| formula | space group | system | experiment | theory | remark | top zone-centre optical mode [1/cm] |
|---|---|---|---|---|---|---|
| ScAl3N4 | P3m1 | - | - | DFT (PBEsol) | without LO-TO splitting | 796 |
| LiGa2Sn | Fm-3m | on the lattice of LiAg2Sn | - | PET-OMat-S (machine-learned potential) | without LO-TO splitting | 212 |
| Hg2Na | Fd-3m | - | - | PET-OMAD-S (machine-learned potential) | without LO-TO splitting | 137 |
| Zn2SSe | P-4m2 | - | - | DFT (PBEsol) | without LO-TO splitting | 286 |
| L21 AlPd2Sc | - | - | - | DFT (PBEsol) | without LO-TO splitting | 272 |
| rock-salt RbBr | Fm-3m | - | RbBr (Fm-3m): highest zone-centre phonon 88 cm⁻¹ (film, far-infrared transmission) | DFT (PBE) | without LO-TO splitting | 76 |
| CsCl-type ruthenium aluminide | - | - | - | MACE-MPA-0 (machine-learned potential) | without LO-TO splitting | 287 |
| Al2NiRu | P4/mmm | at the lattice parameters of RuNiSi2 | - | DFT (PBEsol) | without LO-TO splitting | 433 |
| AlB2-type ScB2 | P6/mmm | at 6 GPa | - | DFT (PBEsol) | without LO-TO splitting | 794 |
| Ti3Al | P63/mmc | at 4.5 GPa | - | PET-OMAD-S (machine-learned potential) | without LO-TO splitting | 345 |
| trigonal magnesium antimonide | - | - | - | DFT (PBEsol) | without LO-TO splitting | 246 |
| cubic ruthenium diselenide | - | pressurized to 4.5 GPa | - | DFT (PBEsol) | without LO-TO splitting | 297 |